crystal; space group; functional; volume per atom [Å³ per atom]; experiment
Li4ZnF6; P-31m, #162; DFT-r2SCAN; 9; -
Bi2Hf5S13; C2/m; r2SCAN+rVV10; 25; -
Os3C4O4I8; P-1, #2; r2SCAN+rVV10; 27; -
YCrSe3; Pnma; DFT-r2SCAN; 22; -
KLi2CuMo2O8; P-3; DFT-r2SCAN; 13; -
monoclinic MnSb2S4; C2/m, #12; r2SCAN+rVV10; 23; MnSb2S4 (Pnma): volume 22.45 Å³/atom (diffraction)
NaClF2; C2/m; DFT-r2SCAN; 16; -
calcium selenogallate (CaGa2Se4); I422, #97; r2SCAN+rVV10; 25; CaGa2Se4 (Fddd): volume 25.00 Å³/atom (diffraction)
Na2CuHgF7; Imma, #74; DFT-r2SCAN; 13; -
BaFeAlO4; Pm, #6; r2SCAN+U; 16; -
ordered In0.5Ga0.5S; P63mc, #186; r2SCAN+rVV10; 24; -
KAgLa2S4; Cmcm, #63; r2SCAN+D3; 27; -
Dy2SeS2; Immm, #71; r2SCAN+rVV10; 27; -
Cs2AcSe2; R-3m, #166; DFT-r2SCAN; 50; -
Al(OH)F2; I41/amd, #141; r2SCAN+rVV10; 12; -
HfMo2; P63/mmc, #194; DFT-r2SCAN; 18; HfMo2 (Fd-3m): volume 17.97 Å³/atom (diffraction)
LaSmSb; I4/mmm, #139; DFT-r2SCAN; 32; -
full-Heusler Rh2FeSn; Fm-3m, #225; DFT-r2SCAN; 15; -
Sb2O2S; I4/mmm, #139; DFT-r2SCAN; 16; -
RbGd2F7; Cmmm, #65; DFT-PBE; 19; -
lithium metaarsenate (LiAsO3); Fddd, #70; DFT-r2SCAN; 10; LiAsO3 (R-3): volume 9.48 Å³/atom (diffraction)
PdIn2Te4; I4/m, #87; DFT-r2SCAN; 34; -
sodium hexafluorophosphate (NaPF6); F-43m, #216; PBE0; 14; NaPF6 (Fm-3m): volume 13.79 Å³/atom (diffraction)
AuCrTe4; P2/m, #10; DFT-r2SCAN; 29; -